Simulation summary

HfPtS$_{2}$Se$_{2}$ in Cm, monoclinic
functional: PET-MAD-S 1.6+D3(BJ) (machine-learned potential)
remark: doubtful: the cells may differ in a second way, such as a distortion that only some of them made, so their differences needn't come from the stated change
frequency of the lowest Γ-point optical mode (negative values denote imaginary frequencies): 46.90 cm-1
isotropic average of the lattice thermal conductivity tensor at 300 K: 4.863 W/(m K)
isotopically pure lattice thermal conductivity κ$_{pure}$ at 300 K, averaged over x, y and z: 4.908 W/(m K)

CdHgS$_{3}$Zn in Pmm2, orthorhombic
functional: DFT-PBEsol
directionally averaged hole effective mass (harmonic mean): 0.215 mₑ
modulus of rigidity (Hill average): 21.26 GPa
VRH Young's modulus: 57.61 GPa
Poisson's ratio (Hill): 0.355
polycrystalline longitudinal sound velocity: 4.057 km s⁻¹

MgO (magnesia) in P4$_{2}$/mnm, tetragonal
functional: evGW0@r2SCAN
calculated direct gap E$_{g}$,dir: 6.229 eV
measured: MgO (Fm-3m): band gap = 7.83 eV

ordered AgAl$_{0.5}$Ga$_{0.5}$S$_{2}$ in I-4, tetragonal
functional: DFT-PBEsol
formation energy: -0.65 eV atom⁻¹

GaInSSe$_{2}$TeZn in P1, triclinic
functional: SOGGA
directionally averaged hole effective mass (harmonic mean): 0.290 mₑ

LaPdSi in P-6m2, hexagonal, -1.2% uniaxial strain along [1-100]
functional: r2SCAN-L
cell volume per atom: 22.5 Å³/atom

Sc4GaB3O12 in P-1
functional: DFT-HSE06
calculated band gap: 5.17 eV

Co$_{2}$MgNi$_{2}$Sc in Imm2, orthorhombic
functional: vdW-DF2
remark: doubtful: it includes the strain energy of another functional's geometry
ΔE$_{mix}$ vs. F-43m MgScNi$_{4}$ and F-43m MgScCo$_{4}$: 15.52 meV per atom

Fr2AsCl5 in I4mm
functional: DFT-r2SCAN
static relative permittivity: 6.7

Al2BP2As in I-4m2, -1% uniaxial strain along [100]
functional: DFT-PBEsol
strain energy: 0.875 meV per atom
applied uniaxial stress (σ > 0 for tension): -1.547 GPa

ordered Ga$_{0.25}$Al$_{0.75}$N in R-3m, rhombohedral
functional: SCAN
cell volume per atom: 8.5 Å³/atom

ordered Si$_{0.5}$Ge$_{0.5}$ in Amm2, orthorhombic, +3% shear strain between [100] and [001]
functional: DFT-r2SCAN
remark: without LO-TO splitting
highest optical phonon frequency at Γ: 483 cm-1
measured: Si0.5Ge0.5 (diamond-type random alloy, Fd-3m): highest zone-centre phonon = 490 cm⁻¹ (film, 300 K, Raman scattering)

BaZnGa3 in I-4m2
functional: DFT-PBEsol
resistivity–mean free path product in the basal plane: 14.45 10⁻¹⁶ Ω m²
out-of-plane (c-axis) ρλ product: 18.56 10⁻¹⁶ Ω m²
Poisson's ratio (Hill): 0.238
polycrystalline longitudinal sound velocity: 3.995 km s⁻¹
polycrystalline shear wave velocity: 2.341 km s⁻¹
Debye temperature from elastic wave velocities: 278.6 K

Ge$_{4}$Ni$_{2}$Pd in R-3m, rhombohedral, +4.5% biaxial strain in the (0001) plane
functional: DFT-r2SCAN
calculated band gap: 0.00 eV

Mo2NiAl3 in R-3m
functional: r2SCAN+rVV10
calculated band gap: 0.00 eV

BaSrNi2Ru2Ge4 in C222
functional: DFT-r2SCAN
electronic density of states near the Fermi level (within about 0.2 eV): 0.318 states/eV per atom

Pb2Ge2SeSTe2 in Pm
functional: DFT-r2SCAN
remark: doubtful: the cells may differ in a second way, such as a distortion that only some of them made, so their differences needn't come from the stated change; without LO-TO splitting
highest optical phonon frequency at Γ: 243 cm-1

Fr2Li2Hg2Te3Se in C2
functional: vdW-DF-cx
remark: doubtful: it includes the strain energy of another functional's geometry
ΔE$_{mix}$ vs. I-4m2 FrLiHgSe$_{2}$ and I-4m2 FrLiHgTe$_{2}$: 5.935 meV per atom

AlCdGaSc in Pmmm, orthorhombic, on the lattice of ScZnGaAl
functional: DFT-r2SCAN
remark: without LO-TO splitting
highest optical phonon frequency at Γ: 339 cm-1

RuAlCl6 in R-3m, No. 166, -1% uniaxial strain along [0001]
functional: r2SCAN+rVV10
remark: not the ground state
cell volume per atom: 30.0 Å³/atom

C$_{2}$Ga$_{2}$Mo$_{3}$Zr in P3m1, trigonal
functional: DFT-r2SCAN
ρ$_{ph}$(300 K) in the ab plane: 36.99 μΩ cm
phonon contribution to the c-axis resistivity at 300 K: 361.3 μΩ cm
electron-phonon coupling parameter: 0.791
conduction-electron mean free path at 300 K: 2.910 nm

BiS$_{2}$ (bismuth disulfide) in C2/m, monoclinic
functional: MACE-MPA-0+D3(BJ) (machine-learned potential)
remark: without LO-TO splitting
highest optical phonon frequency at Γ: 482 cm-1

ordered Ge$_{0.5}$Si$_{5.5}$C in R3m, rhombohedral, -1.6% uniaxial strain along [0001]
functional: DFT-HSE06
electronic density of states near the Fermi level (within about 0.4 eV): 0.033 states/eV per atom
strain energy: 3.460 meV per atom
applied uniaxial stress (σ > 0 for tension): -3.994 GPa

GaNbO$_{4}$ (gallium orthoniobate) in C2/m, monoclinic, +1.5% biaxial strain in the (010) plane
functional: DFT-HSE06
a: 12.67 Å
lattice parameter b: 3.738 Å
c: 6.704 Å
calculated density: 4.980 g/cm3
mean distance to the closest neighbouring atom: 1.880 Å
d$_{min}$(Ga–first shell): 1.922 Å
measured: GaNbO4 (C2/m): a = 12.66, b = 3.792, c = 6.615 Å (diffraction, on the paper's own axes)